Simulation summary

Within PBE+D3(BJ), kesterite Cu2ZnSnSe4 (space group I-4) (-2.25% biaxial strain in the (001) plane, other dimensions held) is found to have an energy relative to the unstrained cell of 10.67 meV/atom and a mean in-plane stress, positive in tension of -3.395 GPa.

Within r2SCAN meta-GGA, InGa2AlS4 (space group P3m1) (remark: doubtful: it includes the strain energy of another functional's geometry) is found to have a formation energy of -0.80 eV per atom.

FeNiB2 (space group Pmn21) was studied in DFT-LDA (remark: doubtful), where its density of states within about 0.2 eV of the Fermi level equals 0.267 states/eV per atom.

Within DFT-LDA, Co5Pd (space group Cm) (moments aligned ferromagnetically) (remark: doubtful: it includes the strain energy of another functional's geometry) is found to have a formation energy of 0.08 eV per atom.

Within revPBE, ordered Sn0.5Ge0.5O2 (space group I-4) is found to have a formation energy of -1.22 eV per atom.

ordered W0.75Mo0.25S2 (space group Imm2) (under +1.5% shear between [001] and [010]) was studied in PET-OMat-S+D3(BJ) (machine-learned potential), where its energy relative to the unstrained cell equals 0.173 meV/atom and its shear stress equals 0.199 GPa.

Within vdW-DF2, HfZr4CN4 (space group R3m) ((0001) biaxial strain, ε∥ = +3%, ε⊥ = 0) is found to have a density of states within about 0.2 eV of the Fermi level of 0.331 states/eV per atom.

Within DFT (PBEsol), Ga5InN6 (space group P3m1) is found to have a hole mass (harmonic mean over directions) of 0.457 m_e.

Within SevenNet-l3i5 (machine-learned potential), CuZnO2 (space group P3m1) is found to have a bulk modulus of 110 GPa.

ordered Sn0.25Ge0.75Te (space group Cm) ((001) in-plane biaxial strain of -0.5%) was studied in r2SCAN meta-GGA, where its volume equals 29.1 Å³ per atom.

Within MACE-MPA-0 (machine-learned potential), AlIn2Ga3As6 (space group Cm) is found to have a volume of 25.6 Å³ per atom.

InAl2P3 (space group P3m1) was studied in DFT (PBE), where its transverse speed of sound in a polycrystal equals 3.587 km/s and its elastic Debye temperature equals 419.6 K.

Pt3Hg3Sn2 (space group Pm) was studied in PET-OMat-S (machine-learned potential) (remark: without LO-TO splitting), where its highest zone-center phonon equals 161 cm⁻¹.

Co3Ni2 (space group C2/m) was studied in DFT (PBEsol), where its density of states within about 0.2 eV of the Fermi level equals 0.983 states/eV per atom, its spin polarisation near the Fermi level equals -67.93 % and its largest spin moment on one atom equals 1.644 μB.

2H delafossite CuAlO2 was studied in MACE-MPA-0 (machine-learned potential), where its lowest optical phonon at the zone centre (negative if imaginary) equals 74.26 cm⁻¹.

antiferrodistortive SrTiO3 was studied in PET-OMat-S (machine-learned potential), where its volume equals 12.2 Å³ per atom. In experiments on it, the volume is 11.84 Å³/atom (diffraction).

Within SevenNet-l3i5 (machine-learned potential), ordered PbSe0.5Te0.5 (space group R-3m) is found to have a volume of 32.6 Å³ per atom.

Al4PAs3 (space group Pmm2) was studied in GFN1-xTB (tight binding), where its lowest optical phonon at the zone centre (negative if imaginary) equals 58.07 cm⁻¹.

Within rSCAN, RhCuAl4 (space group I422) (-1% uniaxial strain parallel to [110]) is found to have a density of states within about 0.2 eV of the Fermi level of 0.365 states/eV per atom.

Pd5InAs (space group P4/mmm) (-3% biaxial strain in the (001) plane) was studied in PET-MAD-S 1.6 (machine-learned potential), where its energy relative to the unstrained cell equals 21.11 meV/atom and its mean in-plane stress, positive in tension equals -7.441 GPa.

Within MACE-MPA-0 (machine-learned potential), Nb4CN3 (space group Cmmm) is found to have a lowest optical phonon at the zone centre (negative if imaginary) of -59.86 cm⁻¹.

MoO3 (space group Cmcm) was studied in PET-OMAD-S (machine-learned potential) (remark: doubtful: it includes the strain energy of another functional's geometry), where its energy relative to the Pnma structure equals 7.77 meV/atom.

Within HSE06@PBE, Ge2SnSiO8 (space group P1) is found to have a calculated band gap of 5.17 eV.

LuBiSc2O6 (space group P4/mmm) was studied in DFT (PBE), where its electron effective mass equals 0.30 electron masses.